| Compound | Symmetry | System | Functional | Remark | Result | measured |
|---|---|---|---|---|---|---|
| B2 FeAl | - | at 7.5 GPa | r2SCAN | - | electronic density of states near the Fermi level (within about 0.2 eV) 0.964 states/eV per atom; ⟨vF⟩ 3.435 10⁵ m/s; spin polarisation near the Fermi level -81.01 %; highest spin magnetic moment among all atomic sites 0.793 μ_B | FeAl (Pm-3m) at ambient pressure: ordered moment 0 μB (for Fe) |
| Ag2AuIn | Fm-3m | - | PBE | without LO-TO splitting | highest optical phonon frequency at Γ 126 cm⁻¹ | - |
| CdSnS2 | R3m | - | r2SCAN+rVV10 | - | conduction-band effective mass 0.39 m_0 | - |
| thortveitite-type In2Ge2O7 | C2/m | +1% uniaxial strain along [010] | PBEsol | - | average volume per atom 13.1 Å³/atom | unstrained In2Ge2O7 (C2/m): volume 12.54 Å³/atom (diffraction) |
| lanarkite-type Pb2MoO5 | - | +2% uniaxial strain along [010] | HSE06@PBE | - | computed Eg^dir 4.311 eV | - |
| NbSnS4 | P-6m2 | - | optB88-vdW | - | computed band gap Eg 0.00 eV | - |
| ZrSeTe | - | atomically thin sheet, -3% biaxial strain in its plane | PBEsol | - | average nearest-neighbor distance 2.723 angstrom; out-of-plane distance between the outermost atoms 3.501 angstrom; minimum distance from Te to its nearest neighbors 2.891 angstrom; distance from Te to its farthest first-shell neighbor 2.891 angstrom | - |
| Ge2N2O | Cmc2_1 | +2.4% uniaxial strain along [001] | PBE | - | average volume per atom 14.5 Å³/atom | unstrained Ge2N2O (Cmc21): volume 13.68 Å³/atom (diffraction) |
| α-NaAlH4 | - | -3% biaxial strain in the (001) plane | PBE | - | lowest ω_opt(Γ) (< 0 if imaginary) 109.7 cm⁻¹; relative permittivity εr (electronic contribution, averaged over directions) 3.288; directionally averaged long-wavelength refractive index 1.813; birefringence (ne − no) 0.055 | - |
| ordered Cd0.2Zn0.8S | P3m1 | +2% biaxial strain in the (0001) plane, other dimensions held | PBEsol | - | harmonic mean of the directional hole effective masses 0.593 m_0; total energy per atom referenced to zero strain 7.225 meV atom⁻¹; average in-plane normal stress (+ tensile, − compressive) 3.031 GPa | - |
| GaB4P5 | Cm | - | PBE | - | average volume per atom 13.3 Å³/atom | - |
| TiSe2O6 | P2_1/c | -0.8% biaxial strain in the (001) plane | MACE-MPA-0 (machine-learned potential) | - | total energy per atom referenced to zero strain 0.441 meV atom⁻¹; average in-plane normal stress (+ tensile, − compressive) -0.580 GPa | - |
| TiSiC2 | P3m1 | - | r2SCAN+rVV10 | doubtful | harmonic mean of the directional hole effective masses 1.040 m_0 | - |
| YBiCr2O6 | R3 | +3.6% biaxial strain in the (0001) plane, other dimensions held | WC | - | highest spin magnetic moment among all atomic sites 2.897 μ_B | - |
| K3RbSeTe4 | Ima2 | - | PBE | - | relative energy vs. R3m ordering -0.876 meV atom⁻¹ | - |
| LuN | Fm-3m | - | rev-vdW-DF2 | - | electronic density of states near the Fermi level (within about 0.2 eV) 0.040 states/eV per atom | - |
| SnSiO4 | P21212 | - | rigid-ion Morse (force field) | - | average volume per atom 10.1 Å³/atom | - |
| B2 NiAl | Pm-3m | - | PET-OMat-S (machine-learned potential) | without LO-TO splitting | highest optical phonon frequency at Γ 293 cm⁻¹ | - |
| HfTa3C4 | Pmmm | - | PBE | - | average volume per atom 11.5 Å³/atom | - |
| MgCdNiO3 | Cmcm | - | WC | doubtful: it includes the strain energy of another functional's geometry | heat of formation -1.45 eV atom⁻¹ | - |
| Ga3P2As | P3m1 | +1.5% uniaxial strain along [0001] | LDA | without LO-TO splitting | highest optical phonon frequency at Γ 365 cm⁻¹ | - |
| NbSi2C2Sn | P3m1 | - | PBEsol | - | electronic density of states near the Fermi level (within about 0.2 eV) 0.683 states/eV per atom | - |
| La2ScAlO6 | R-3 | +0.8% biaxial strain in the (0001) plane | PBEsol | - | average volume per atom 12.0 Å³/atom | - |
| Sn2C3Si3 | P3m1 | - | RPBE | - | heat of formation 0.56 eV atom⁻¹ | - |